At the HSE06 hybrid DFT level, AlB5N6 in P-6m2, No. 187 shows a calculated energy band gap of 4.63 eV.
At the HSE06 hybrid DFT level, MgPbAs2 in P3m1, No. 156 (fixed MgSnAs2 cell) shows a calculated energy band gap of 0.00 eV.
In the lab, ZnS (P63mc) shows a band gap of 3.91 eV (2H, 2 K, gap at Gamma). At the GW (G0W0@PBE) level, wurtzite ZnS shows a calculated energy band gap of 3.40 eV.
According to HSE06@PBE, KMgP in P4/nmm, No. 129 (under biaxial strain of -3% in the (110) plane) has a calculated energy band gap of 2.82 eV.
At the PBE+D3(BJ) level, InB7N8 in Amm2, No. 38 shows a calculated energy band gap of 0.34 eV.
According to DFT (PBE), Y2Al2GeSi in C2/m, No. 12 (under biaxial strain of -1.5% in the (100) plane) has a calculated energy band gap of 0.00 eV.
According to DFT (PBEsol), L12 Fe3Ga (+1.5% equibiaxial strain in (001), other strain components zero) has a calculated energy band gap of 0.00 eV.
According to DFT-LDA, CdC6 in P6/mmm, No. 191 (at a pressure of 3 GPa) has a calculated energy band gap of 0.00 eV.
At the DFT (PBEsol) level, W2TeO9 in Cmmm, No. 65 (-2.4% axial strain in the [001] direction) shows a calculated energy band gap of 0.66 eV.
According to GW (G0W0@PBE), alpha-BeCl2 in Ibam, No. 72 (under biaxial strain of -1% in the (100) plane) has a calculated energy band gap of 9.28 eV.
According to HSE06@PBE, ZnSiN2 in R3m (-3% biaxial strain in the (0001) plane, other dimensions held) has a calculated energy band gap of 2.32 eV.
According to GW (G0W0@PBE), Na2Sn2O3 in R-3m has a calculated energy band gap of 2.31 eV.
According to DFT (PBE), Ni2CN in P4/mmm, No. 123 has a calculated energy band gap of 0.00 eV.
Measurements on unstrained GaN (2H, P63mc) find a band gap of 3.4 eV. According to GW (G0W0@PBE), GaN (under biaxial strain of +1% in the (0001) plane) has a calculated energy band gap of 2.97 eV.
According to HSE06 hybrid DFT, β-P4S5 (at a pressure of 1 GPa) has a calculated energy band gap of 3.15 eV.
As measured, HfO2 (P21/c) has a band gap of 5.7 eV (monoclinic). At the HSE06 hybrid DFT level, monoclinic HfO2 in P21/c shows a calculated energy band gap of 5.65 eV.
In the lab, unstrained SbI3 (R-3) shows a band gap of 2.2 eV. At the HSE06@PBE level, rhombohedral SbI3 in R-3, No. 148 (under biaxial strain of +0.5% in the (0001) plane) shows a calculated energy band gap of 2.57 eV.
According to RPBE, FeNiO2 in C2/m (+1% uniaxial strain along [010], other dimensions held) has a calculated energy band gap of 0.00 eV.
In the lab, unstrained CaF2 (fluorite, Fm-3m) shows a band gap of 12.0 eV. At the HSE06@PBE level, alpha-CaF2 (under biaxial strain of +0.5% in the (111) plane) shows a calculated energy band gap of 9.80 eV.
According to HSE06@PBE, Mg2CdZnS4 in I-42m (-1.2% biaxial strain in the (001) plane) has a calculated energy band gap of 3.29 eV.
Measurements on unstrained BaMn2As2 (I4/mmm) find a band gap of 0.86 eV (single crystal, infrared transmission). At the DFT-LDA level, BaMn2As2 in I4/mmm, No. 139 (+1% equibiaxial strain in (001), other strain components zero) shows a calculated energy band gap of 0.00 eV.
At the DFT (PBEsol) level, Ag2TaNbO6 in R3 (+0.8% biaxial strain in the (11-20) plane) shows a calculated energy band gap of 1.64 eV.
Experimentally, GaTe0.5Se0.5 (alloy, monoclinic, C2/m) has a band gap of 1.8 eV (nanostructure, photoluminescence). According to GW (G0W0@PBE), Ga2TeSe in P-6m2 (-1.2% biaxial strain in the (0001) plane) has a calculated energy band gap of 1.09 eV.
As measured, NaBr (rock-salt, Fm-3m) at ambient pressure has a band gap of 7.5 eV (approximate). At the GLLB-SC level, B1 NaBr (at a pressure of 3 GPa) shows a calculated energy band gap of 8.11 eV.
According to r2SCAN meta-GGA, InAl2As3 in P3m1, No. 156 (fixed InAl2Sb3 cell) has a calculated energy band gap of 0.00 eV.
According to DFT (PBE), Sn3Ge7 in R3m, No. 160 (under biaxial strain of +2.25% in the (0001) plane) has a calculated energy band gap of 0.00 eV.
At the DFT (PBE) level, a two-dimensional structure of WTe2 shows a calculated energy band gap of 1.06 eV.
At the HSE06@PBE level, CdZnSnGeO6 in R3, No. 146 (shear strain of +5.4% between the [0001] and [1-100] directions) (remark: doubtful: differences from other cells or methods may come from unequal k-meshes, smearings or other settings) shows a calculated energy band gap of 3.18 eV.
According to PBE0, SnSi2Ge3 in I-4m2 (-3% biaxial strain in the (001) plane) (remark: doubtful: the step to a band edge, which was taken from another method's bands, may not hold here) has a calculated energy band gap of 1.27 eV.
According to optB88-vdW, Hf3ZrNb2N6 in P3m1 (+1.2% biaxial strain in the (0001) plane) has a calculated energy band gap of 0.00 eV.
According to WC, LiVF3 in R-3 (+1% biaxial strain in the (0001) plane) has a calculated energy band gap of 2.06 eV.
According to HSE06@PBE, MoSTe in P63mc, No. 186 has a calculated energy band gap of 0.75 eV.